| crystal | symmetry | system | functional | remark | result | experimental value |
|---|---|---|---|---|---|---|
| ZrO2 | P42/nmc | +1% uniaxial strain along [110] | rigid-ion Morse (force field) | doubtful | lowest zone-centre optic mode frequency (negative when imaginary) 204.0 cm^-1 | - |
| SnHfO4 | I41/a | on the lattice of SnGeO4 | HSE06@PBE | - | computed electronic band gap 5.40 eV | - |
| PbSiCSn | P3m1 | - | LDA | - | mean density of states in a window of roughly ±0.4 eV centred on EF 0.353 states/eV per atom | - |
| La₂WS₆ | R3̄ | P = 1.5 GPa | optB88-vdW | doubtful | mean density of states in a window of roughly ±0.2 eV centred on EF 0.158 states/eV per atom | - |
| rock-salt KCl | Fm-3m | - | PBE | - | enthalpy of formation -1.98 eV per atom | formation enthalpy -436.5 kJ/mol (298 K) |
| ThGeO4 | I41/a | -0.75% biaxial strain in the (001) plane | r2SCAN | - | lowest zone-centre optic mode frequency (negative when imaginary) 111.1 cm^-1; average ε∞ 4.104; direction-averaged n(0) 2.026; optical anisotropy Δn (ne − no) 0.006 | unstrained ThGeO4 (I41/amd): refractive index 1.954 (at 589 nm, along c, polarizing microscope) |
| Ge₂Sn₃S₅Se₅ | P3m1 | - | LDA | doubtful: it relaxed to a cell whose proportions differ from the given one's by over 8% | enthalpy of formation -0.36 eV per atom | - |
| Rb₂PtS₂ | Immm | - | r2SCAN | - | average electron effective mass 0.75 m_e | - |